Calculated properties

We ran r²SCAN on a neutral Au-on-Ag antisite (AuAg) in Au₂AgTe₄ [C2/c, #15] (28-atom host supercell, chemical potentials taken from the elemental phases) and found that its ΔE_f is -0.06 eV.
When Pb substituting for Sb (3-fold site) in YSb4Te7 [P-3m1] (1 in 12) is calculated with HSE06+D3(BJ), the DOS within ~0.4 eV of E_F is 0.331 states/eV per atom.
When the (100) surface plane of LaNi₂Si₂ [P4/nmm, #129] (6.1 Å slab) is calculated with r²SCAN, the surface energy per unit area is 1.46 J/m^2.
When a neutral Ni vacancy (site 2 of 3) in Sr2Ni4SnSb3 [P-4m2] (30-atom cell) is calculated with HSE06, the DOS within ~0.4 eV of E_F is 0.432 states/eV per atom.
When CuZnAs [P6₃mc, #186] is calculated with SCAN+rVV10 (remark: doubtful: it includes the strain energy of another functional's geometry), the ΔH_f is -0.06 eV per atom.
When the (0001) surface plane of Pt₃Pd [P6₃/mmc, #194] (4.6 Å slab) is calculated with GGA-PBEsol, the DOS within ~0.2 eV of E_F is 1.985 states/eV per atom.
We ran r2SCAN+rVV10 on Si substituting for Ga (site 2 of 8) in Ga8PAs7 [Cm] (1 in 16) (remark: doubtful: it includes the strain energy of another functional's geometry) and found that its substitutional energy is 1.61 eV.
When a neutral N monovacancy (VN) (site 1 of 8) in ordered YSc₀.₇₅In₀.₂₅N₂ [R3m, #160] (simulation box of 48 atoms) is calculated with HSE06, the calculated widest DOS gap near the Fermi level E_F is 0.776 eV and the calculated HOMO-LUMO gap is 0.000 eV.
When a neutral Te monovacancy (VTe) (next to 2 Cd and 2 Mg) in ordered Mg₀.₄Cd₀.₄Hg₀.₂Te [C2, #5] (simulation box of 30 atoms) is calculated with r²SCAN, the calculated widest DOS gap near the Fermi level E_F is 1.687 eV and the calculated HOMO-LUMO gap is 1.687 eV.
When Mg₂MnIBr₅ [Cm, #8] is calculated with LDA, the calculated energy gap is 1.50 eV.
We ran r2SCAN+rVV10 on As substituting for P in CrPS4 [C2/m] (1 in 6) and found that its calculated widest DOS gap near the Fermi level E_F is 1.055 eV and its calculated HOMO-LUMO gap is 1.055 eV. In experiments on undoped CrPS4 (C2/m), the optical gap is 1.4 eV (optical absorption edge).
We ran evGW0@r2SCAN on MnBiSe₂I [C2/m, #12] (remark: not the ground state) and found that its calculated widest DOS gap near the Fermi level E_F is 1.801 eV and its calculated HOMO-LUMO gap is 1.801 eV.
We ran GGA-PBEsol on NaLi₄NBr₂ [R3̄m, #166] and found that its volume is 16.3 Å^3/atom.
We ran GGA-PBEsol on Li₂BaCd₂Si₂ [C2/m, #12] and found that its cell length a is 7.774 angstrom, its cell parameter along the b axis is 4.476 angstrom, its c lattice constant is 9.010 angstrom, its crystallographic density D_x is 4.776 g/cc, its avg. NN distance r_NN is 2.762 angstrom and its average distance between Si and its 10 nearest neighbours is 2.977 angstrom.
We ran r²SCAN on substitutional Fe on the Cd site (FeCd) in chalcopyrite cadmium silicon arsenide (1 out of 8) and found that its substitutional energy is 0.98 eV.
We ran SevenNet-0 (machine-learned potential) on Ba₂SrSb₂ [P3̄m1, #164] and found that its volume is 44.0 Å^3/atom.
We ran MS2 on ordered Si₀.₅Ge₀.₂₅Sn₀.₂₅ [I2₁2₁2₁, #24] and found that its calculated widest DOS gap near the Fermi level E_F is 0.623 eV and its calculated HOMO-LUMO gap is 0.623 eV.
We ran PET-OMAD-S (machine-learned potential) on Mg3Au4Zn [P4/mmm] and found that its ΔH_f is -0.51 eV per atom.
We ran r²SCAN on the (101̄0) surface plane of Cs₂ScCoBr₆ [P3̄m1, #164] (19.7 Å slab) and found that its surface energy per unit area is 0.12 J/m^2.
We ran HSE12s on the (100) surface of YB2C [Pbam] (13.4 Å film) and found that its calculated energy gap is 0.00 eV.
We ran SevenNet-0 (machine-learned potential) on La₂Cu₂O₅ [C2/m, #12] and found that its lowest zone-center optical phonon frequency (negative if imaginary) is 71.17 cm⁻¹.
When SrS₃ (strontium trisulfide) [Aea2, #41] is calculated with HSE06, the calculated widest DOS gap near the Fermi level E_F is 2.127 eV and the calculated HOMO-LUMO gap is 2.127 eV.
We ran GGA-PBEsol on the (101) surface plane of Hf₃Ru₂Pd [P4/mmm, #123] (12.1 Å slab) and found that its surface energy per unit area is 2.49 J/m^2.
When Ni substituting for Rh in LaRhC2 [P41] (1 in 8) is calculated with r²SCAN, the cell length a is 3.968 angstrom, the c lattice constant is 15.23 angstrom, the mean distance between the dopant and its 4 nearest neighbours is 1.989 angstrom and the relative variation of the volume per atom is -1.209 %.